DFT results

Calculations on GaInO$_{6}$Sc$_{2}$ in P-3m1, #164 (ε_[0001] = -3%, uniaxial) with MACE-MPA-0 (machine-learned potential) (remark: without LO-TO splitting) yield a highest-frequency Γ mode without LO–TO splitting of 609 cm⁻¹.
Calculations on AsCsK$_{2}$O$_{4}$ in I-42m, #121 (5 GPa) with GGA-PBEsol (remark: without LO-TO splitting) yield a highest-frequency Γ mode without LO–TO splitting of 793 cm⁻¹.
With HSE06+D3, we obtain for HOF in P212121 (at 2 GPa) (remark: without LO-TO splitting) a highest-frequency Γ mode without LO–TO splitting of 3443 cm⁻¹.
Calculations on Mg$_{4}$S$_{4}$SnTe in R3m, #160 with PET-OMat-S (machine-learned potential) (remark: without LO-TO splitting) yield a highest-frequency Γ mode without LO–TO splitting of 340 cm⁻¹.
With SevenNet-l3i5 (machine-learned potential), we obtain for BrIOSr$_{2}$ in C2/m, #12 (remark: without LO-TO splitting) a highest-frequency Γ mode without LO–TO splitting of 445 cm⁻¹.
Calculations on GaLiSSe in I2$_{1}$2$_{1}$2$_{1}$, #24 with GGA-PBEsol (remark: without LO-TO splitting) yield a highest-frequency Γ mode without LO–TO splitting of 372 cm⁻¹.
With GFN1-xTB (tight binding), we obtain for In4As3Sb in R3m (remark: without LO-TO splitting) a highest-frequency Γ mode without LO–TO splitting of 228 cm⁻¹.
Calculations on Al$_{2}$CaCu$_{2}$Sc in P-3m1, #164 with HSE (remark: without LO-TO splitting) yield a highest-frequency Γ mode without LO–TO splitting of 318 cm⁻¹.
Calculations on Ag2CuTaTe4 in P-42m (at 1.5 GPa) with r²SCAN (remark: without LO-TO splitting) yield a highest-frequency Γ mode without LO–TO splitting of 211 cm⁻¹.
With PET-OMat-S (machine-learned potential), we obtain for Pt$_{2}$SrZr$_{2}$ in I4/mmm, #139 (remark: without LO-TO splitting) a highest-frequency Γ mode without LO–TO splitting of 211 cm⁻¹.
With GGA-PBEsol, we obtain for C$_{2}$Sc$_{3}$ in R-3c, #167 (remark: without LO-TO splitting) a highest-frequency Γ mode without LO–TO splitting of 533 cm⁻¹.
Calculations on ZrTe in P4/nmm with optB88-vdW (remark: without LO-TO splitting) yield a highest-frequency Γ mode without LO–TO splitting of 190 cm⁻¹.
Calculations on Au$_{2}$F$_{8}$Mg in C2/m, #12 (-4.5% biaxial (001) strain at constant perpendicular cell length) with HSE06+D3(BJ) (remark: without LO-TO splitting) yield a highest-frequency Γ mode without LO–TO splitting of 692 cm⁻¹.
With GGA-PBEsol, we obtain for CoO$_{8}$S$_{2}$Sr in C2/m, #12 (lattice fixed to that of BaCoS$_{2}$O$_{8}$) (remark: without LO-TO splitting) a highest-frequency Γ mode without LO–TO splitting of 1165 cm⁻¹.
Calculations on HMgPRa in P3m1, #156 ((0001) in-plane biaxial strain of -1%) with GGA-PBEsol (remark: without LO-TO splitting) yield a highest-frequency Γ mode without LO–TO splitting of 961 cm⁻¹.
With SevenNet-0 (machine-learned potential), we obtain for CoHf$_{3}$ in P4/mmm, #123 (remark: doubtful: it relaxed to a cell whose proportions differ from the given one's by over 8%; without LO-TO splitting) a highest-frequency Γ mode without LO–TO splitting of 106 cm⁻¹.
With HSE06+D3, we obtain for YHBrI in P63mc (at 3 GPa) (remark: without LO-TO splitting) a highest-frequency Γ mode without LO–TO splitting of 1107 cm⁻¹.
With GGA-PBEsol, we obtain for CuAu-I ordered In$_{0.5}$Ga$_{0.5}$As (ε_[001] = +3%, uniaxial) (remark: without LO-TO splitting) a highest-frequency Γ mode without LO–TO splitting of 236 cm⁻¹.
With GGA-PBEsol, we obtain for Au$_{9}$HfNb$_{2}$ in P-3m1, #164 (remark: doubtful: a missing or small moment may come from starting with too little spin, or none; without LO-TO splitting) a highest-frequency Γ mode without LO–TO splitting of 151 cm⁻¹.
With optPBE-vdW, we obtain for gallium monoarsenide (GaAs) (remark: without LO-TO splitting) a highest-frequency Γ mode without LO–TO splitting of 249 cm⁻¹. Experiment gives GaAs (F-43m) a highest zone-centre phonon of 268.2 cm⁻¹ (far-infrared ellipsometry).
With HSE, we obtain for RuAgZn2 in Fm-3m (remark: without LO-TO splitting) a highest-frequency Γ mode without LO–TO splitting of 198 cm⁻¹.
With GGA-PBEsol, we obtain for AuSb$_{2}$Sn in Cmmm, #65 (remark: without LO-TO splitting) a highest-frequency Γ mode without LO–TO splitting of 141 cm⁻¹.
Calculations on KCuCl2 in I-42d (+1.5% biaxial strain in the (001) plane, other dimensions held) with r²SCAN (remark: without LO-TO splitting) yield a highest-frequency Γ mode without LO–TO splitting of 255 cm⁻¹.
Calculations on hexagonal chromium disilicide (ε_[11-20] = +1.5%, uniaxial) with MACE-MPA-0 (machine-learned potential) (remark: without LO-TO splitting) yield a highest-frequency Γ mode without LO–TO splitting of 413 cm⁻¹. In the lab, CrSi2 (P6222) shows a highest zone-centre phonon of 456 cm⁻¹ (the highest Raman-active mode, at 295 K, by Raman spectroscopy, on a single crystal).